First-principles data

Q: What does GW (G0W0@PBEsol) give for ordered In0.25Ga0.75P [P-4m2]?
A: The computed direct band gap is 1.962 eV.

Task: estimate the r2SCAN+D3(BJ) result for Hf2O8TiZr [I-4].
Answer: computed direct band gap 4.054 eV

Q: What does HSE06@PBE give for N4PbSi2 [Cc] (constrained to the GeSi2N4 lattice)?
A: The computed direct band gap is 3.108 eV.

Measurements on O2Zr (P21/c) find a smallest direct gap of 5.3 eV (monoclinic, electron energy loss spectroscopy).
Q: What does HSE06@PBE give for monoclinic O2Zr?
A: The computed direct band gap is 5.678 eV.

Task: estimate the HSE06@PBE result for SnWO5 [Pm].
Answer: computed direct band gap 2.697 eV

In the lab, BN (hexagonal layered, P63/mmc) shows a smallest direct gap of 6.36 eV (film, 300 K, photocurrent excitation spectroscopy).
Q: What does PBEsol give for BN [F-43m] (under 4.5 GPa pressure)?
A: The computed direct band gap is 8.843 eV.

In experiments on InP (P63mc), the band gap is 1.42 eV (nanostructure, 300 K, photoluminescence).
Q: What does HSE06@PBE give for wurtzite InP [P63mc] (+2% uniaxial strain along [0001])?
A: The computed direct band gap is 1.128 eV.

Task: estimate the PBE result for AlN3Sc2 [Immm] (constrained to the Sc2GaN3 lattice).
Answer: computed direct band gap 1.683 eV

Q: What does r2SCAN give for AsGa6P4Sb [Cm]?
A: The computed direct band gap is 0.489 eV.

Q: What does PBE give for CuAu-ordered Al0.5Ga0.5N?
A: The computed direct band gap is 2.853 eV.

Measurements on BaO3Ti (tetragonal, P4mm) find a smallest direct gap of 3.13 eV (single crystal, 298 K, from k^2 extrapolation, optical absorption edge).
Q: What does HSE06 give for rhombohedral BaO3Ti?
A: The computed direct band gap is 4.014 eV.

Task: estimate the LDA result for tetragonal O3PbTi.
Answer: computed direct band gap 2.163 eV

Task: estimate the LDA+U result for B3 MgS.
Answer: computed direct band gap 3.183 eV

Task: estimate the LDA result for CdHg2Mg2Se5 [I-4m2].
Answer: computed direct band gap 0.373 eV

Q: What does PBEsol give for rock-salt GeTe [Fm-3m] (at 2 GPa) (remark: doubtful: the gap is so narrow that the bands may be crossed or inverted)?
A: The computed direct band gap is 0.042 eV.

Q: What does GLLB-SC give for LiNaNb2O6 [R3] (biaxial ε∥ = -3.6%, (0001) plane)?
A: The computed direct band gap is 5.726 eV.

Measurements on InSe (P63/mmc) find a band gap of 1.27 eV (300 K, optical absorption).
Q: What does PBEsol+D3(BJ) give for β-InSe [P63/mmc]?
A: The computed direct band gap is 0.418 eV.

In experiments on unstrained GaInO4Zn (R-3m), the band gap is 3.27 eV (powder, optical gap).
Q: What does LDA give for GaInO4Zn [R3m] (ε_[11-20] = +1.6%, uniaxial)?
A: The computed direct band gap is 0.896 eV.

Q: What does PBE0@PBE give for K2Ca2AsSb [P4mm]?
A: The computed direct band gap is 2.647 eV.

As measured, unstrained GeMgO3 (Pbca) has an optical gap of 5.68 eV (polycrystal, 295 K, diffuse reflectance).
Task: estimate the HSE06@PBE result for perovskite GeMgO3 [Pnma] (under biaxial strain of +1% in the (001) plane, other dimensions fixed).
Answer: computed direct band gap 4.443 eV

Q: What does r2SCAN give for LaNaO6Zr2 [Pmm2]?
A: The computed direct band gap is 4.303 eV.

Task: estimate the PBE0@PBE result for BaO6Sb2 [P-31m].
Answer: computed direct band gap 5.329 eV

Q: What does HSEsol give for a sheet of NaBiCl4?
A: The computed direct band gap is 3.949 eV.

Task: estimate the r2SCAN+D4 result for CCsN [Amm2] (constrained to the CsNO lattice).
Answer: computed direct band gap 5.261 eV

Task: estimate the HSE06 result for an ultrathin sheet of S2W.
Answer: computed direct band gap 2.263 eV

Task: estimate the r2SCAN result for Mg2GeSnO6 [Cc].
Answer: computed direct band gap 2.855 eV

Q: What does PBE0 give for ordered Mg0.2Zn0.8S [R3m] (biaxial ε∥ = -1.5%, (0001) plane)?
A: The computed direct band gap is 4.071 eV.

Task: estimate the LDA result for CdO6Sn5 [P4mm].
Answer: computed direct band gap 1.030 eV

Q: What does optB86b-vdW give for ordered Hf0.5Zr0.5Se2 [C2/m] (remark: doubtful: the gap is so narrow that the bands may be crossed or inverted)?
A: The computed direct band gap is 0.102 eV.

Task: estimate the LDA result for MgO2Sn [P4mm].
Answer: computed direct band gap 1.511 eV

Experimentally, MgZnO2 (alloy, P63mc) has a band gap of 4.5 eV (film).
Task: estimate the HSE06@PBE result for MgZnO2 [Cm].
Answer: computed direct band gap 3.592 eV

Task: estimate the GLLB-SC result for Br6PbRb2Sn [P4/m] (under 4 GPa pressure).
Answer: computed direct band gap 0.983 eV